According to DFT (PBEsol), GaAl2PAs2 (P3m1, trigonal) has a lattice constant a of 3.964 Å, a c-axis lattice parameter of 9.702 Å, a crystallographic density Dx of 3.830 g/cm^3 and a nearest-neighbor distance averaged over all atoms of 2.411 Å.
According to DFT (PBEsol), AlB2-type yttrium diboride (under 12 GPa pressure) has a lattice constant a of 3.205 Å, a c-axis lattice parameter of 3.747 Å, a crystallographic density Dx of 5.506 g/cm^3, a nearest-neighbor distance averaged over all atoms of 2.111 Å, a shortest B–X distance (X in the first shell) of 1.850 Å and a maximum first-shell bond length around boron of 1.850 Å. When YB2 (AlB2 type, P6/mmm) at ambient pressure is measured, a = 3.298 Å and the density is 5.07 g/cm³ (X-ray density).
At the DFT (PBEsol) level, B1 strontia shows a lattice constant a of 5.134 Å, a crystallographic density Dx of 5.087 g/cm^3, a nearest-neighbor distance averaged over all atoms of 2.567 Å and a mean nearest-neighbour (NN) distance of oxygen for a coordination number of 6 of 2.567 Å. In experiments on it, a = 5.16 Å (powder, X-ray diffraction) and the density is 4.99 g/cm³ (rock salt, 300 K, X-ray density).
According to DFT (PBEsol), CaF2 (Fm-3m) has a lattice constant a of 5.426 Å, a crystallographic density Dx of 3.245 g/cm^3, a nearest-neighbor distance averaged over all atoms of 2.350 Å and a mean nearest-neighbour (NN) distance of calcium for a coordination number of 8 of 2.350 Å. Experiment gives CaF2 (Fm-3m) a = 5.46 Å (cubic) and a density of 3.1792 g/cm³ (fluorite, 298 K, X-ray diffraction).
At the r2SCAN meta-GGA level, KNa2CuO2 (I4mm, tetragonal) shows a lattice constant a of 4.342 Å, a c-axis lattice parameter of 10.64 Å, a crystallographic density Dx of 2.989 g/cm^3, a nearest-neighbor distance averaged over all atoms of 2.111 Å, a shortest O–X distance (X in the first shell) of 1.790 Å and a maximum first-shell bond length around oxygen of 1.801 Å.
At the DFT (PBEsol) level, TiSi3C4 (P-4m2, tetragonal) shows a lattice constant a of 3.126 Å, a c-axis lattice parameter of 8.976 Å, a crystallographic density Dx of 3.411 g/cm^3, a nearest-neighbor distance averaged over all atoms of 1.906 Å, a shortest Si–X distance (X in the first shell) of 1.886 Å and a maximum first-shell bond length around silicon of 1.907 Å.
According to DFT (PBEsol), pyrite-type magnesium ditelluride has a lattice constant a of 7.000 Å, a crystallographic density Dx of 5.414 g/cm^3 and a nearest-neighbor distance averaged over all atoms of 2.822 Å. Experimentally, MgTe2 (Pa-3) has a = 7.025 Å (diffraction).
According to DFT (PBEsol), sodium yttrium sulfide (R-3m, rhombohedral) (under 1 GPa pressure) has a lattice constant a of 3.915 Å, a c-axis lattice parameter of 19.55 Å, a crystallographic density Dx of 3.379 g/cm^3, a nearest-neighbor distance averaged over all atoms of 2.750 Å, a shortest Y–X distance (X in the first shell) of 2.712 Å and a maximum first-shell bond length around yttrium of 2.712 Å. In the lab, NaYS2 (α-NaFeO2 type, R-3m) at ambient pressure shows a = 3.968, c = 19.89 Å (X-ray diffraction).
According to r2SCAN meta-GGA, β-lithium antimonide (+1% axial strain in the [111] direction) has a lattice constant a of 6.554 Å, a crystallographic density Dx of 3.364 g/cm^3, a nearest-neighbor distance averaged over all atoms of 2.831 Å, a shortest Li–X distance (X in the first shell) of 2.830 Å, a maximum first-shell bond length around lithium of 2.861 Å and a mean lateral strain ε_lat of 0.007 %. Experiment gives unstrained Li3Sb (β, Fm-3m) a density of 3.29 g/cm³. Experiment gives unstrained Li3Sb (β, cubic, Fm-3m) a = 6.559 Å (high-temperature phase).
At the DFT (PBEsol) level, B1 sodium fluoride (+1% axial strain in the [111] direction) shows a lattice constant a of 4.653 Å, a crystallographic density Dx of 2.769 g/cm^3, a nearest-neighbor distance averaged over all atoms of 2.327 Å, a shortest Na–X distance (X in the first shell) of 2.327 Å, a maximum first-shell bond length around sodium of 2.327 Å and a mean lateral strain ε_lat of -0.264 %. As measured, unstrained NaF (Fm-3m) has a = 4.62 Å (298 K, x-ray diffraction). As measured, unstrained NaF (NaCl structure, Fm-3m) has a density of 2.8045 g/cm³ (295 K).
According to DFT (PBEsol), ordered AlAs0.5Sb0.5 (P-4m2, tetragonal) has a lattice constant a of 4.190 Å, a c-axis lattice parameter of 5.926 Å, a crystallographic density Dx of 4.001 g/cm^3, a nearest-neighbor distance averaged over all atoms of 2.534 Å, a shortest Al–X distance (X in the first shell) of 2.501 Å and a maximum first-shell bond length around aluminum of 2.633 Å.
At the DFT (PBEsol) level, niobium phosphide (I41md, tetragonal) (under 3 GPa pressure) shows a lattice constant a of 3.308 Å, a c-axis lattice parameter of 11.19 Å, a crystallographic density Dx of 6.719 g/cm^3, a nearest-neighbor distance averaged over all atoms of 2.505 Å, a shortest P–X distance (X in the first shell) of 2.505 Å and a maximum first-shell bond length around phosphorus of 2.512 Å. When NbP (I41md) at ambient pressure is measured, a = 3.331, c = 11.365 Å. When NbP (tetragonal, I41md) at ambient pressure is measured, the density is 6.5 g/cm³ (298 K).
At the DFT (PBEsol) level, body-centered cubic tantalum metal shows a lattice constant a of 3.281 Å, a crystallographic density Dx of 17.02 g/cm^3, a nearest-neighbor distance averaged over all atoms of 2.841 Å and a mean nearest-neighbour (NN) distance of tantalum for a coordination number of 8 of 2.841 Å. Experiment gives Ta (Im-3m) a = 3.303 Å (body-centered cubic, 293 K) and a density of 16600 kg/m³ (at STP).
According to DFT (PBEsol), rock salt barium selenide (Fm-3m, cubic) has a lattice constant a of 6.558 Å, a crystallographic density Dx of 5.093 g/cm^3, a nearest-neighbor distance averaged over all atoms of 3.279 Å and a mean nearest-neighbour (NN) distance of selenium for a coordination number of 6 of 3.279 Å. When it is measured, a = 6.62 Å (rock-salt) and the density is 5.02 g/cm³ (cubic, 298 K).
At the rev-vdW-DF2 level, boron nitride (Fmm2, orthorhombic) (under 4 GPa pressure) shows a lattice constant a of 2.507 Å, a unit-cell parameter b of 6.115 Å, a c-axis lattice parameter of 4.329 Å, a crystallographic density Dx of 2.484 g/cm^3, a nearest-neighbor distance averaged over all atoms of 1.445 Å and a shortest B–X distance (X in the first shell) of 1.445 Å. As measured, BN (phase not stated) at ambient pressure has a density of 2.27 g/cm³ (theoretical full density, non-cubic form).
At the DFT (PBEsol) level, CuAu-ordered GaAlN2 (P-4m2) (+1.6% biaxial strain in the (001) plane) shows a lattice constant a of 3.192 Å, a c-axis lattice parameter of 4.343 Å, a crystallographic density Dx of 4.679 g/cm^3, a nearest-neighbor distance averaged over all atoms of 1.917 Å, a shortest Ga–X distance (X in the first shell) of 1.958 Å and a maximum first-shell bond length around gallium of 1.958 Å.